MACE-MPA-0 (machine-learned potential) gives ordered Nb₀.₂₅Ta₀.₇₅Co₂ [P3m1, #156] a bulk modulus B0 of 219 GPa.
optB88-vdW predicts that PdPtS2 [R3m] has a bulk modulus B0 of 65 GPa.
PBEsol predicts that purple plague (AuAl2) [Fm-3m] has a bulk modulus B0 of 115 GPa.
PET-MAD-S 1.6 (machine-learned potential) gives ordered InP₀.₈Sb₀.₂ [Imm2, #44] a bulk modulus B0 of 59 GPa.
PET-OMat-S (machine-learned potential) gives O₄TaW [P4̄2₁m, #113] (remark: doubtful: it relaxed to a cell whose proportions differ from the given one's by over 8%) a bulk modulus B0 of 205 GPa.
PET-OMat-S (machine-learned potential) gives C₂MoSiTi₂ [P6̄m2, #187] a bulk modulus B0 of 206 GPa.
r2SCAN predicts that wurtzite aluminum arsenide (lattice fixed to that of GaAs) has a bulk modulus B0 of 78 GPa. Experiment gives unstrained AlAs (F-43m) a bulk modulus of 74 GPa (X-ray diffraction in a diamond anvil cell).
LDA predicts that In3PSb2 [Imm2] has a bulk modulus B0 of 53 GPa.
PBE gives AlGa₂P₃ [Imm2, #44] (lattice fixed to that of Ga₂AlAs₃) a bulk modulus B0 of 42 GPa.
PBE predicts that bismuth antimonide [P2₁/m, #11] has a bulk modulus B0 of 32 GPa.
PBEsol predicts that Al₂InN₆Sc₃ [P3m1, #156] has a bulk modulus B0 of 218 GPa.
PBEsol predicts that Ag₂AuIn [P6̄m2, #187] has a bulk modulus B0 of 105 GPa.
PBE+D3(BJ) gives silicon diselenide [Ibam, #72] (lattice fixed to that of SiS₂) a bulk modulus B0 of 29 GPa.
PET-OMAD-S (machine-learned potential) predicts that C₃SiTa₂Zr₂ [R3m, #160] has a bulk modulus B0 of 199 GPa.
r2SCAN predicts that InBr [Cmcm] has a bulk modulus B0 of 16 GPa.
PET-OMat-S (machine-learned potential) gives FeCo6Ni [Pm] a bulk modulus B0 of 174 GPa.